3R-niobium(IV) selenide (biaxial ε∥ = -0.5%, (0001) plane) was studied in DFT-LDA, where its density of states N(E) averaged over approximately EF ± 0.2 eV equals 0.864 states/eV per atom, its mean carrier speed at the Fermi energy equals 2.680 10⁵ m/s, its total energy per atom referenced to zero strain equals 0.686 meV per atom and its average in-plane stress (σxx + σyy)/2 (tensile > 0) equals -0.987 GPa.

PbZn3Se2Te2 (Pm) was studied in PET-OMat-S (machine-learned potential), where its mean atomic volume equals 29.6 Å3/atom.

Within DFT (PBEsol), Pb6S2Se3Te (Cm) is found to have a mean atomic volume of 28.2 Å3/atom.

Within DFT (r2SCAN), BiF6KNaRb (F-43m) is found to have a lowest Γ-point phonon frequency excluding acoustic modes (imaginary reported as negative) of -87.52 cm-1.

AlAsInP (R3m) (biaxial ε∥ = +0.5%, (0001) plane) was studied in DFT (PBEsol) (remark: without LO-TO splitting), where its highest-frequency Γ mode without LO–TO splitting equals 412 cm-1.

Within hybrid DFT (HSE06), GeLi2S4Sn (Cm) is found to have a ΔEf of -0.84 eV atom⁻¹.

Within PET-OMat-S (machine-learned potential), AgCuZnAl (P4mm) (remark: doubtful: it relaxed to a cell whose proportions differ from the given one's by over 8%) is found to have a lowest Γ-point phonon frequency excluding acoustic modes (imaginary reported as negative) of 80.18 cm-1.

Cu2MgY (Fm-3m) was studied in SevenNet-l3i5 (machine-learned potential), where its ΔEf equals -0.21 eV atom⁻¹.

Within HSE12s, orthorhombic nickel monogermanide (Pnma) is found to have a computed E_gap of 0.00 eV.

N3Ti2Zr4 (Cm) (in the Ti2Nb4N3 lattice) was studied in DFT (PBEsol), where its bulk resistivity at room temperature equals 90.4 μΩ·cm.

RhGeO4 (Cmmm) (-1% uniaxial strain along [010]) was studied in MACE-MPA-0 (machine-learned potential) (remark: without LO-TO splitting), where its highest-frequency Γ mode without LO–TO splitting equals 698 cm-1.

Within DFT (PBEsol), HfZrAg2 (P4mm) is found to have a mean atomic volume of 19.1 Å3/atom.

Ruddlesden-Popper barium orthoplumbate was studied in DFT-LDA, where its mean atomic volume equals 17.0 Å3/atom. In experiments on Ba2PbO4 (I4/mmm), the volume is 17.44 Å³/atom (diffraction).

Within DFT (PBEsol), CdMg2S3 (Cc) (remark: without LO-TO splitting) is found to have a highest-frequency Γ mode without LO–TO splitting of 345 cm-1.

Within PET-MAD-S 1.6 (machine-learned potential), CsF6FrPb2 (Fm-3m) (biaxial ε∥ = -2.4%, (111) plane) is found to have a total energy per atom referenced to zero strain of 4.033 meV per atom and an average in-plane stress (σxx + σyy)/2 (tensile > 0) of -1.152 GPa.

Ca3Cu2Mg (P4/mmm) (biaxial ε∥ = +1%, (100) plane) was studied in hybrid DFT (HSE06), where its lowest Γ-point phonon frequency excluding acoustic modes (imaginary reported as negative) equals 64.87 cm-1.

Within DFT (r2SCAN), CrB-type yttrium monosilicide (Cmcm) (+0.8% uniaxial deformation along [100]) is found to have a longest Si–neighbour distance in the first coordination sphere of 2.494 Å and an average strain perpendicular to the loading direction of -0.190 %.

Within SCAN+rVV10, Cd4ZnSSe4 (R3m) is found to have a hole effective mass mh* harmonically averaged over directions of 0.262 m_0.

Within DFT (PBEsol), MgFeF6 (R-3) (+0.8% biaxial strain in the (0001) plane) (remark: doubtful: two programs disagree under PBEsol) is found to have a density of states N(E) averaged over approximately EF ± 0.2 eV of 0.561 states/eV per atom and a spin polarization ratio near the Fermi energy of 99.36 %.

CaHgTe4Zn2 (I-4) was studied in DFT (PBEsol), where its mean atomic volume equals 32.9 Å3/atom.

Within DFT (PBEsol), Li2NbO6P (R-3) (remark: doubtful) is found to have an electron band mass of 1.69 m_0.

Mo5Sc (C2/m) (biaxial ε∥ = +1.5%, (001) plane) was studied in vdW-DF3-opt2, where its density of states N(E) averaged over approximately EF ± 0.2 eV equals 0.695 states/eV per atom.

Within DFT-LDA, Ga2AsSb (P-4m2) (+2.25% biaxial strain in the (001) plane) is found to have a computed E_gap of 0.00 eV. Experiment gives unstrained GaAs0.5Sb0.5 (alloy, F-43m) a band gap of 0.81 eV.

Pt5Rh (C2/m) (+1.2% uniaxial deformation along [100]) was studied in DFT (PBEsol), where its density of states N(E) averaged over approximately EF ± 0.2 eV equals 1.832 states/eV per atom, its total energy per atom referenced to zero strain equals 1.343 meV per atom and its axial stress under uniaxial loading (tensile positive) equals 2.433 GPa.